- PbSiS3 (R3c): r2SCAN computed largest energy gap near the Fermi level 1.612 eV, computed energy of the lowest unoccupied state relative to the highest occupied state 1.612 eV
- Zn2SnGeO6 (R3): r2SCAN computed largest energy gap near the Fermi level 1.772 eV, computed energy of the lowest unoccupied state relative to the highest occupied state 1.772 eV
- GeCrTe3, V substituting for Cr in a sheet, 25% V: HSE06 (remark: doubtful) computed largest energy gap near the Fermi level 1.014 eV
- HfTiS4 (Pc): HSE06 computed largest energy gap near the Fermi level 1.363 eV, computed energy of the lowest unoccupied state relative to the highest occupied state 1.363 eV
- rhombohedral ordered Al0.5Ga1.5O3 (R3): HSE06@PBE computed largest energy gap near the Fermi level 5.076 eV, computed energy of the lowest unoccupied state relative to the highest occupied state 5.076 eV; vs measured: Al0.5Ga1.5O3 (alloy, monoclinic beta, C2/m): band gap = 5.15 eV (film, XPS energy loss onset)
- rhombohedral ordered In0.5Ga0.5S (R3m), neutral O(i), 28 atoms/cell: PBE+D3(BJ) computed largest energy gap near the Fermi level 1.244 eV, computed energy of the lowest unoccupied state relative to the highest occupied state 1.244 eV
- Al4PAsSb2 (R3m): LDA computed largest energy gap near the Fermi level 0.563 eV, computed energy of the lowest unoccupied state relative to the highest occupied state 0.563 eV
- tetragonal PtK2Cl4 (P4/mmm), neutral Vac(Pt), 28 atoms/cell: LDA computed largest energy gap near the Fermi level 1.781 eV, computed energy of the lowest unoccupied state relative to the highest occupied state 0.000 eV
- trigonal ordered Cd0.5Zn0.5S0.5Se0.5 (P3m1): LDA computed largest energy gap near the Fermi level 0.450 eV, computed energy of the lowest unoccupied state relative to the highest occupied state 0.450 eV; vs measured: Cd0.5Zn0.5S0.5Se0.5 (wurtzite, P63mc): band gap = 2.43 eV (film, 300 K, optical transmission)
- monoclinic ordered Mg0.5Zn0.5O (Cm), neutral Vac(O) (site 3 of 8), 32 atoms/cell: HSE06 computed largest energy gap near the Fermi level 2.595 eV, computed energy of the lowest unoccupied state relative to the highest occupied state 2.595 eV; vs measured: Mg0.5Zn0.5O (alloy): band gap = 4.5 eV (film, metastable solid solution)
- monoclinic CuAuCs2O2 (C2/m): HSE06 computed largest energy gap near the Fermi level 2.303 eV, computed energy of the lowest unoccupied state relative to the highest occupied state 2.303 eV
- 2H-WTe2 (P63/mmc), P substituting for Te, 6.25% P: r²SCAN+rVV10 computed largest energy gap near the Fermi level 0.394 eV, computed energy of the lowest unoccupied state relative to the highest occupied state 0.000 eV; vs measured: WTe2 (1T', 6-layer polytype): band gap = 0.06 eV (quantum spin Hall monolayer on bilayer graphene/6H-SiC, scanning tunneling spectroscopy)
- monoclinic ordered CuGa0.5Al0.5O2 (C2/m), neutral Vac(Cu), biaxial ε∥ = +2.4% on (10-10), 32 atoms/cell: r²SCAN0 computed largest energy gap near the Fermi level 1.849 eV, computed energy of the lowest unoccupied state relative to the highest occupied state 0.000 eV, M_tot per cell 1 μ_B, maximum local spin moment 0.384 μ_B; vs measured: undoped CuGa0.5Al0.5O2 (alloy, R-3m): band gap = 2.84 eV (optical absorption)
- monoclinic BiCdS2Br (C2/m), Cl(S) (4-fold site), on 1 of 12 sublattice sites: LDA computed largest energy gap near the Fermi level 1.345 eV, computed energy of the lowest unoccupied state relative to the highest occupied state 0.000 eV
- SnGe2N4 (P21/m): LDA computed largest energy gap near the Fermi level 1.226 eV, computed energy of the lowest unoccupied state relative to the highest occupied state 1.226 eV
- trigonal ZrHf2S6 (P-3m1): HSE06@PBE computed largest energy gap near the Fermi level 1.662 eV, computed energy of the lowest unoccupied state relative to the highest occupied state 1.662 eV
- monoclinic ordered Si0.5Ge0.5 (P2_1/m), Bi(Ge) (next to 3 Ge and 1 Si), -1.2% biaxial strain in the (001) plane (cubic {110}), 1 in 16 substituted: r2SCAN computed largest energy gap near the Fermi level 0.271 eV, computed energy of the lowest unoccupied state relative to the highest occupied state 0.000 eV; vs measured: Si0.5Ge0.5 (alloy, amorphous): optical gap = 1.45 eV (film, hydrogenated a-Si,Ge:H, about 50 at.% Ge, glow discharge, Tauc plot)
- beta-Si3N4: PBE+D3(BJ) computed largest energy gap near the Fermi level 4.238 eV, computed energy of the lowest unoccupied state relative to the highest occupied state 4.238 eV; vs measured: Si3N4 (amorphous): band gap = 5.0 eV (approximate value)
- hexagonal Zn2CdTe3 (P6_3mc): r2SCAN computed largest energy gap near the Fermi level 1.373 eV, computed energy of the lowest unoccupied state relative to the highest occupied state 1.373 eV
- trigonal ordered In0.5Ga0.5S0.75Se0.25 (P3m1), neutral Vac(Ga) (site 2 of 2), 32 atoms/cell: LDA (remark: doubtful: the moment doesn't fit the electron count, so bands are partly filled on this k-mesh) computed largest energy gap near the Fermi level 0.298 eV, computed energy of the lowest unoccupied state relative to the highest occupied state 0.000 eV
- trigonal ordered WS0.5Se1.5 (P3m1), Bi(S), on 1 of 4 sublattice sites: HSE06 (remark: doubtful: the moment doesn't fit the electron count, so bands are partly filled on this k-mesh) computed largest energy gap near the Fermi level 0.991 eV, computed energy of the lowest unoccupied state relative to the highest occupied state 0.000 eV, M_tot per cell 0.514 μ_B, maximum local spin moment 0.108 μ_B
- scheelite-type CaSeO4, neutral Vac(O), 24 atoms/cell: HSE06@PBE computed largest energy gap near the Fermi level 4.695 eV, computed energy of the lowest unoccupied state relative to the highest occupied state 4.695 eV
- monoclinic GeSi5 (P2/m), Al(Ge), on 1 of 4 sublattice sites: r2SCAN computed largest energy gap near the Fermi level 0.491 eV, computed energy of the lowest unoccupied state relative to the highest occupied state 0.000 eV
- tetragonal TiPbO3 (P4mm), Bi(Pb), doped with 12.5% bismuth: HSEsol (remark: doubtful: the moment doesn't fit the electron count, so bands are partly filled on this k-mesh) computed largest energy gap near the Fermi level 2.631 eV, computed energy of the lowest unoccupied state relative to the highest occupied state 0.000 eV, M_tot per cell 0.511 μ_B, maximum local spin moment 0.113 μ_B